First-principles data

Ga2SSeTe, 2D sheet, keeping the Sb2SSeTe lattice; DFT-PBE; mean density of states in a window of roughly ±0.2 eV centred on E<sub>F</sub>: 0.454 states/eV per atom
tetragonal MoTi<sub>3</sub>NbN<sub>5</sub> [I4mm]; LAK; mean density of states in a window of roughly ±0.2 eV centred on E<sub>F</sub>: 0.499 states/eV per atom
HfZr4O10 [I4/mmm], -2.25% biaxial strain in the (001) plane; SCAN; m<sub>e</sub>*: 0.74 m_e
MgSnBi2 [R3m]; PET-MAD-S 1.6 (machine-learned potential); polycrystalline shear modulus in the Voigt-Reuss-Hill approximation: 9.55 GPa; VRH Young's modulus: 25.82 GPa; C<sub>11</sub>: 54.50 GPa; C<sub>12</sub>: 31.35 GPa; C<sub>13</sub>: 17.78 GPa; C<sub>33</sub>: 33.18 GPa
rhombohedral InGaAsSb [R3m], (10-10) in-plane biaxial strain of +1%; DFT-PBEsol; lattice parameter c: 21.55 angstrom; mass per unit volume: 5.479 g/cm³; average nearest-neighbor distance ⟨d<sub>NN</sub>⟩: 2.613 angstrom; shortest center-to-vertex distance in the Ga coordination polyhedron: 2.574 angstrom; maximum distance from Ga to its first-shell neighbors: 2.662 angstrom; strain component in the direction normal to (10-10): -0.867 %
Ruddlesden-Popper Ba<sub>3</sub>Zr<sub>2</sub>S<sub>7</sub> [I4/mmm]; DFT-r2SCAN; ΔH<sub>f</sub>: -2.21 eV atom⁻¹
orthorhombic ordered Sn<sub>0.1</sub>Si<sub>0.4</sub>Ge<sub>0.5</sub> [Imm2], strained +1.5% in shear between [001] and [100]; DFT-PBE; calculated bandgap: 0.21 eV
tetragonal IrCoAl<sub>2</sub> [P4/mmm], uniaxial [001] strain of +2.4%; DFT-PBEsol; mean density of states in a window of roughly ±0.2 eV centred on E<sub>F</sub>: 0.371 states/eV per atom; mean magnitude of the group velocity on the Fermi surface: 3.529 10⁵ m/s; electron spin polarization in an energy window around E<sub>F</sub>: 22.85 %; largest single-site spin moment (m<sub>max</sub>): 0.204 Bohr magnetons; E<sub>strain</sub>: 5.828 meV atom⁻¹; uniaxial stress σ (positive in tension): 5.702 GPa
AgInCl4 [C2/m], -1.5% isotropic strain within the (100) plane; PBE+D3(BJ) (remark: without LO-TO splitting); highest optical phonon frequency at Γ: 284 cm⁻¹
trigonal YLuO<sub>3</sub> [P3m1], (0001) in-plane biaxial strain of +3.6%; DFT-HSE06; calculated bandgap: 5.65 eV
cubic YP (yttrium phosphide) [Fm-3m]; DFT-PBEsol; Hill-averaged Poisson ratio: 0.225; polycrystalline longitudinal elastic wave velocity v<sub>l</sub>: 6.198 km/s; transverse acoustic velocity v<sub>T</sub> in polycrystalline form: 3.693 km/s; Θ<sub>D</sub> (elastic): 434.5 K
tetragonal Ba<sub>2</sub>PbSnO<sub>6</sub> [P4/mmm], (001) in-plane biaxial strain of -1%; DFT-r2SCAN; lattice parameter a: 4.173 angstrom; lattice parameter c: 8.494 angstrom; mass per unit volume: 7.821 g/cm³; average nearest-neighbor distance ⟨d<sub>NN</sub>⟩: 2.246 angstrom; shortest center-to-vertex distance in the Pb coordination polyhedron: 2.086 angstrom; maximum distance from Pb to its first-shell neighbors: 2.198 angstrom
Y3Sc2InN6 [P2/m]; DFT-PBEsol; m<sub>e</sub>*: 0.23 m_e
monoclinic SnSi<sub>5</sub>C<sub>2</sub>Ge<sub>4</sub> [Cm], uniaxial [100] strain of +0.8%; GFN1-xTB (tight binding); volume per atom: 19.0 Å3/atom
tetragonal Mn<sub>2</sub>NiAu [P4/mmm]; DFT-PBE; ΔH<sub>f</sub>: -0.02 eV atom⁻¹
rock salt silver chloride, (001) in-plane biaxial strain of -1%; DFT (LDA); static dielectric constant: 11.4; vs experiment: unstrained AgCl (Fm-3m): static permittivity = 11.2 (298 K)
shandite-type Ni<sub>3</sub>Pb<sub>2</sub>Se<sub>2</sub> [R-3m]; DFT-PBE; mean density of states in a window of roughly ±0.2 eV centred on E<sub>F</sub>: 0.550 states/eV per atom
orthorhombic ordered LaAl<sub>1.5</sub>In<sub>0.5</sub> [Pmm2]; DFT-PBE; mean density of states in a window of roughly ±0.2 eV centred on E<sub>F</sub>: 0.518 states/eV per atom
cubic KW<sub>2</sub>O<sub>4</sub> [Fd-3m], pressurized to 3 GPa; DFT-PBEsol; lattice parameter a: 9.137 angstrom; mass per unit volume: 8.197 g/cm³; average nearest-neighbor distance ⟨d<sub>NN</sub>⟩: 2.114 angstrom; ⟨d⟩ from the K site to its 4 NNs: 2.411 angstrom
CdB2ZrO6 [R-3], -1% biaxial strain in the (0001) plane; DFT-PBEsol; hole eff. mass (directional harmonic avg.): 1.148 m_e; E<sub>strain</sub>: 1.815 meV atom⁻¹; average in-plane stress (tensile positive): -2.600 GPa
hexagonal InAl<sub>3</sub>C<sub>3</sub> [P-6m2], uniaxial [0001] strain of -1%; DFT (LDA); mean density of states in a window of roughly ±0.2 eV centred on E<sub>F</sub>: 0.251 states/eV per atom
TaNbAsP [Imm2], -0.8% biaxial strain in the (100) plane; DFT-PBEsol; E<sub>strain</sub>: 2.240 meV atom⁻¹; average in-plane stress (tensile positive): -2.604 GPa
γ'-MoC [P63/mmc]; DFT-PBEsol (remark: doubtful); N(E<sub>F</sub>): 0.342 states/eV per atom
w-BN [P63mc], +2% uniaxial strain along [1-100]; DFT-PBE; volume per atom: 6.1 Å3/atom; vs experiment: unstrained BN (F-43m): volume = 5.91 Å³/atom (diffraction)
cubic lanthanum aluminate, uniaxial [111] strain of +0.8%; GW (G0W0@PBE); calculated minimum direct band gap: 4.922 eV; vs experiment: unstrained LaAlO3 (perovskite, R-3c): band gap = 5.6 eV
tetragonal Pt<sub>2</sub>NI [P-4m2]; DFT-r2SCAN; mass per unit volume: 11.69 g/cm³; average nearest-neighbor distance ⟨d<sub>NN</sub>⟩: 2.230 angstrom; lattice parameter a: 3.419 angstrom
Cd3SeTe2 [P3m1]; DFT-PBE; lattice parameter a: 4.585 angstrom; lattice parameter c: 11.22 angstrom; mass per unit volume: 5.459 g/cm³; average nearest-neighbor distance ⟨d<sub>NN</sub>⟩: 2.773 angstrom
rhombohedral CdMnSeTe [R3m], uniaxial [0001] strain of -1%; PET-OMat-S+D3(BJ) (machine-learned potential) (remark: not the ground state); volume per atom: 29.1 Å3/atom
AgLiCuS2 [I-4m2]; SevenNet-0 (machine-learned potential) (remark: without LO-TO splitting); highest optical phonon frequency at Γ: 463 cm⁻¹
hexagonal CaLi<sub>9</sub>Co<sub>2</sub> [P6/mmm]; PET-OMat-S (machine-learned potential); polycrystalline shear modulus in the Voigt-Reuss-Hill approximation: 9.18 GPa; VRH Young's modulus: 23.84 GPa; C<sub>11</sub>: 40.31 GPa; C<sub>12</sub>: 16.21 GPa; C<sub>13</sub>: 9.23 GPa; C<sub>33</sub>: 30.54 GPa
stannite copper zinc germanium selenide [I-42m], pressurized to 4 GPa; PET-OMat-S (machine-learned potential); volume per atom: 21.3 Å3/atom; vs experiment: Cu2ZnGeSe4 (I-42m) at ambient pressure: volume = 21.73 Å³/atom (diffraction)
orthorhombic HfSiO<sub>4</sub> (hafnium silicate) [Cmmm], under biaxial strain of +2.4% in the (001) plane, other dimensions fixed; DFT-PBE; calculated bandgap: 1.77 eV; vs experiment: unstrained HfSiO4 (amorphous): band gap = 6.0 eV